Simulation summary

With PBEsol, we obtain for Cu3Au-type Ni3Sn (+3% (001) biaxial strain) a volume of 13 Å³/atom. Measurements on unstrained Ni3Sn (Pm-3m) find a volume of 13.03 Å³/atom (diffraction).
Calculations on Rb2SnCl2Br4 (C2/m) with r2SCAN yield a volume of 33 Å³/atom.
With r2SCAN+SOC, we obtain for Sr4NiPtCu2P4 (Imm2) (-2% (001) biaxial strain) a density of states N(E) averaged over approximately EF ± 0.4 eV of 0.322 states/eV per atom, an E(ε) − E(0) of 7.776 meV/atom and an average in-plane stress (σxx + σyy)/2 (tensile > 0) of -3.139 GPa.
With r2SCAN, we obtain for Sr2TiNbO6 (I4/m) (+2% [110] uniaxial strain) a length of lattice vector c of 7.928 Å, a ρ_calc of 5.404 g/cc, an avg. NN distance rNN of 2.128 Å, a minimum distance from Nb to its nearest neighbors of 1.995 Å, a longest Nb bond length in the first coordination shell of 2.031 Å and a strain averaged over the two transverse directions of -0.407 %.